r²SCAN predicts that La3ZnGaGe4 in Cm has a cell volume per atom of 23.4 Å^3/atom. r2SCAN+rVV10 gives RbK2Ag3As2 (0001) in R-3m, no. 166 an ionization potential of 2.48 eV. r²SCAN gives La2Ag3Zn in Cm, no. 8 a cell volume per atom of 23.8 Å^3/atom. r2SCAN, from the optical spectrum gives Heusler Cu2HfAl in Fm-3m, no. 225 a ħω_p (Drude) of 5.83 eV. r²SCAN predicts that La2Zn17 in R-3m has a cell volume per atom of 16.3 Å^3/atom. In the lab, it shows a volume of 16.89 Å³/atom (diffraction). HSE predicts that LiLaSe2 in R-3m, no. 166 has a calculated min. direct gap of 3.24 eV, a calculated E_g (with SOC) of 2.36 eV, a crystallographic density D_x of 4.88 g/cc and a decomposition energy (negative if stable) of 34 meV atom⁻¹. HSE gives Ba3In2P4 in C2/c, no. 15 a calculated min. direct gap of 1.84 eV, a crystallographic density D_x of 4.68 g/cc and a decomposition energy (negative if stable) of -26 meV atom⁻¹. r²SCAN gives CaAs2P (1-10) in P-1, no. 2 a surface energy σ of 0.57 J/m^2. time-dependent r2SCAN predicts that half-Heusler LiAlSi has an energy loss at the strongest EEL peak by time-dependent density functional theory of 14.9 eV. r2SCAN+rVV10 gives NiInSb (111) in F-43m, no. 216 (spin polarisation off) a surface energy σ of 0.82 J/m^2. r²SCAN predicts that Mn2Fe3Pb in I4_1/amd, no. 141 has a ratio of the second-largest to the largest principal plasma energy of 1, a solar-weighted absorptance of a planar surface of 39 %, a light transmittance τ_v of a layer of thickness 200 nm under daylight illumination of 0.00 %, a localised surface plasmon Q factor (−ε_1/ε_2) for 555 nm light of 0.22, a reflectivity at 555 nm of 53 % and a difference in %R between polarizations (λ = 555 nm) of 7 points. Boltzmann equation in r2SCAN+rVV10, with Bi's mass set to 74.9 predicts that In4BiP3 in Amm2, no. 38 (temperature: 300, mass of: Bi, mass: 74.9) (remark: without scattering by electrons; metallic, and in good metals electrons carry most of the heat; the lattice part leaves out scattering by electrons, so may be too high) has a r2SCAN Boltzmann-transport lattice thermal conductivity κ_lat at 300 K, averaged over x, y and z, with the mass of one element artificially changed of 9.54 W/m-K, a maximum directional κ_L at 300 K from the r2SCAN phonon Boltzmann transport equation with one element's mass modified of 11.54 W/m-K, a lattice thermal conductivity along the least conductive direction at 300 K (BTE, r2SCAN, one element's atomic mass modified) of 8.40 W/m-K, a κ_lat anisotropy ratio (max/min) at 300 K from the r2SCAN phonon BTE with mass substitution on a single element of 1.37, a r2SCAN BTE isotope-pure κ_ph at T = 300 K, averaged over directions, with one element assigned a different mass of 9.56 W/m-K and a lattice thermal conductivity along the a axis at 300 K from the Boltzmann transport equation in r2SCAN with the atomic mass of one element changed of 11.54 W/m-K. r²SCAN gives Mg7Sn (0001) in P-6m2, no. 187 a surface energy σ of 0.55 J/m^2. r2SCAN+U+rVV10 gives Tl2CuAsO4 in P2_1, no. 4 a cell volume per atom of 16.4 Å^3/atom. HSE predicts that RbLiZn3O4 in Cm, no. 8 (carriers: holes) has a minimum effective mass of holes over all directions at the HSE06 level of 1.21 m_0, a HSE06 hole effective mass along the heaviest direction of 5.57 m_0, an assured HSE06 hole DOS effective mass of 2.66 m_0, a hole Fermi surface complexity factor (HSE06) of 1.5, an assured hole complexity factor calculated with the HSE06 hybrid functional of 1.5 and a min[E_VB1(k) − E_VB2(k)] for the top two valence bands near the VBM (HSE06) of 0.03 eV. HSE gives Bi2GeO5 in Cmc2_1, no. 36 a calculated min. direct gap of 3.84 eV. In experiments on Bi2GeO5 (orthorhombic, Cmc21), the optical gap is 3.35 eV (powder, nanostructure, from absorption edge near 370 nm, nanosheet microflowers, UV-vis diffuse reflectance). anisotropic Eliashberg theory in r2SCAN gives Sc3GeSe2 in Immm, no. 71 an anisotropic Eliashberg Tc with the r2SCAN functional (incl. SOC correction, if any) of 0.0 K. AMSET without the carriers' screening of phonons (r2SCAN's bands fitted to HSE06's, with spin-orbit coupling) gives Ag2InAlTe4 in I-4 an n-type carrier mobility at 300 K computed with AMSET of 710 cm²/(V s), a maximum n-type power factor at 300 K (AMSET) of 4.5 μW/(cm K²), an AMSET-predicted Seebeck coefficient α at 300 K for 10¹⁹ cm⁻³ electron doping of -89 μV K⁻¹, a zT_max (n-type, 300 K, assumed κ_lat) of 0.12, an electron mobility μ_e at 300 K along the second-highest-mobility axis (AMSET) of 703 cm²/(V s) and a Fröhlich scattering rate for electrons in the pristine material at 300 K of 17.9 per ps. r²SCAN predicts that TaGa2 (021) in Cmcm, no. 63 has a work function of 4.28 eV. Boltzmann equation in the hybrid HSE06 predicts that pyrochlore Lu2V2O7 (temperature: 300) has a mode-averaged relative phonon linewidth ⟨Γ/ω⟩ (HSE06 + BTE, 300 K) of 17.73 %. AMSET without the carriers' screening of phonons (r2SCAN's bands fitted to HSE06's, with spin-orbit coupling) gives ZnSbO2Cl in P2_1/m, no. 11 a fraction of hole scattering due to polar phonons in the pure crystal at 600 K of 99 %, an AMSET peak σS² along the most favorable axis divided by σS² along the least favorable axis at equal p-type doping and 600 K of 4.1, a maximum p-type power factor along the best axis at 600 K from AMSET of 2.5 μW/(cm K²), a p-type conductivity at p = 10¹⁹ cm⁻³ and 600 K (AMSET) of 4 S/cm and an AMSET carrier mobility at a p-type doping level of 10¹⁹ cm⁻³ and T = 600 K of 2 cm²/(V s). HSE gives anhydrous magnesium perchlorate (Mg(ClO4)2) in P2_1/c, no. 14 a calculated VBM–CBM gap of 7.96 eV. r2SCAN's bands fitted to HSE06's (with spin-orbit coupling) predicts that chalcopyrite BeSnP2 has a HSE06 band gap of the underlying bands, including spin–orbit coupling of 1.61 eV. r2SCAN+rVV10 gives Ba2HfO4 in I4/mmm, no. 139 a maximum acousto-optic figure of merit M_2 for longitudinal waves of 1.99 10⁻¹⁵ s³/kg, a max. Brillouin FOM (n⁷p²/ρv) of 43.1 10⁻⁹ m² s/kg, a dn_avg/dP of 2.14 10⁻³ per GPa and a stress-optical constant C_max of 4.30 per TPa.